Simulation summary

[vdW-DF3-opt2] AlPbTe3 (P-31m): computed VBM–CBM gap = 0.00 eV
[PET-OMat-S (machine-learned potential)] TiW2NbSi4 (Pmm2): bulk modulus B0 = 169 GPa
[mBJ] GaAlNP (Cc): computed smallest valence-to-conduction band gap at the same k-point = 2.612 eV
[hybrid DFT (HSE06)] Y4HfRu (P4/mmm): volume = 27.5 A^3/atom
[DFT (PBEsol)] scheelite scandium orthovanadate, +1% biaxial strain in the (110) plane: computed smallest valence-to-conduction band gap at the same k-point = 2.307 eV [experimental value: unstrained ScVO4 (I41/amd): optical gap = 3.49 eV (77 K, lowest band of the luminescence excitation spectrum)]
[DFT (r2SCAN)] Sr3GeO5 (P-43m), at 20 GPa: computed VBM–CBM gap = 3.17 eV
[DFT (PBEsol)] CoPdGe4 (R-3m), -1% biaxial strain in the (0001) plane (remark: without LO-TO splitting): ω_max(Γ) = 244 cm^-1
[hybrid DFT (HSE06)] TaMoN2 (Cmc21), on the lattice of TaNbN2: computed VBM–CBM gap = 0.00 eV
[DFT (PBEsol)] Ca3SiF2 (Cmcm) (remark: doubtful): ε∞ (isotropic average) = 9.865, n∞ (orientational average) = 3.141
[r2SCAN+D3(BJ)] Cd2Ga2O5 (R3m): volume = 12.4 A^3/atom
[rev-vdW-DF2] Co3Zn (P4/mmm): lowest zone-center optical phonon frequency (negative if imaginary) = 137.8 cm^-1
[r2SCAN+rVV10] NaTlIn2Cl4 (P2/m): formation enthalpy = -1.26 eV atom⁻¹